Formula	Space group	System	experiment	Theory	Mean atomic volume [A^3/atom]
tetragonal SrC2	I4/mmm	-3% uniaxial strain along [110]	unstrained SrC2 (I4/mmm): volume 19.09 Å³/atom (diffraction)	r2SCAN meta-GGA	19
Ge3Si	P-6m2	+1.5% uniaxial strain along [0001]	-	DFT (PBEsol)	22
Sn2CSi5	Cmm2	-	-	PET-OMat-S (machine-learned potential)	21
cubic SbNa3	-	-	SbNa3 (P63/mmc): volume 29.48 Å³/atom (diffraction)	PBE+D3(BJ)	25
NbV3O8	Cmmm	-	-	DFT (PBEsol)	10
TaMoN	P4/nmm	-0.8% uniaxial strain along [100]	unstrained TaMoN (P4/nmm): volume 12.34 Å³/atom (diffraction)	DFT (PBE)	12
Al8Te4Se3S	P3m1	-	-	PBE+D3(BJ)	27
Ti2CoCu	P4/mmm	-1% biaxial strain in the (100) plane	-	EAM (force field)	14
wurtzite CdS	P63mc	-	volume 25.12 Å³/atom (diffraction)	PBE+D3(BJ)	25
PbCl2-type BaF2	-	-	BaF2 (Fm-3m): volume 19.86 Å³/atom (diffraction)	DFT (PBEsol)	18
spinel In2CdSe4	Fd-3m	-	-	PET-OMat-S (machine-learned potential)	28
Tl2Te5	I4/m	-	-	DFT (PBE)	38
WMo3Te8	Imm2	-	-	optB88-vdW	27
TiTa	R-3m	-	-	PET-OMAD-S (machine-learned potential)	17
rhombohedral LaAlO3	R-3c	+3% biaxial strain in the (11-20) plane	unstrained LaAlO3 (R-3c): volume 10.85 Å³/atom (diffraction)	PET-OMat-S (machine-learned potential)	12
CoSi	P63/mmc	started as NiAs type	-	GFN1-xTB (tight binding)	13
BaCa2F6	P-3m1	+0.8% biaxial strain in the (0001) plane	-	DFT (PBEsol)	16
MgV2O5	Cmcm	-	-	PBE+U	13
Sc2GaAl3N6	Cm	-0.5% uniaxial strain along [100]	-	DFT (PBEsol)	10
K2PdO2	Immm	-	-	PW91	18
BaSrTi2O6	P4/mmm	-	-	DFT (PBE)	13
Zr2SiGe	Pmn21	-3% biaxial strain in the (001) plane	-	PET-OMat-S (machine-learned potential)	18
B2 CoAl	Pm-3m	-	-	EAM (force field)	11
Ba2ZrTiO6	Fm-3m	+1% uniaxial strain along [110]	-	PET-OMat-S+D3(BJ) (machine-learned potential)	14
LuAlO3	C2/m	-	-	MACE-MPA-0 (machine-learned potential)	11
Ni2CuSn	Fm-3m	-	volume 13.05 Å³/atom (diffraction)	r2SCAN meta-GGA	13
GeSi3	P-4m2	-	-	DFT-LDA	20
CuPt-ordered InGaAs2	-	-	-	DFT-LDA	25
Fe3CoNi2	P4/mmm	-	-	MEAM (force field)	11
KBiRu2O6	P4/mmm	-	-	vdW-DF2	13
inverse spinel Cd2SnO4	Imma	-	Cd2SnO4 (Pbam): volume 12.51 Å³/atom (diffraction)	DFT (PBE)	15
Hf4SnGeSi2O16	P-4m2	-0.75% biaxial strain in the (001) plane	-	DFT (PBE)	12